Simulation summary

## Ca3YAl8 in #156
PET-OMat-S (machine-learned potential) results
compression modulus: 60 GPa

## Si in Ia-3
DFT (PBEsol) results
remark: metallic, and in good metals electrons carry most of the heat; the lattice part leaves out scattering by electrons, so may be too high
minimum optical phonon frequency ω_min at the Γ point (imaginary modes negative): 149.3 cm-1
average κL at room temperature: 17.08 W/m-K
orientation-averaged phonon thermal conductivity at room temperature for isotopically pure material: 17.41 W/m-K
lab value: thermal conductivity 20 W/(m K) (polycrystal, 300 K, measured total)

## Mg4ZnS4Te in Imm2
r2SCANh results
computed minimum vertical band gap: 2.790 eV

## Ta4Cr3 in #191
hybrid DFT (HSE06) results
density of states N(E) averaged over approximately EF ± 0.2 eV: 0.521 states/eV per atom
shear modulus (VRH average): 83.25 GPa
aggregate Young's modulus Y (VRH): 223.9 GPa
second-order elastic constant C11: 383.5 GPa
second-order elastic constant C12: 216.2 GPa
second-order elastic constant C13: 141.3 GPa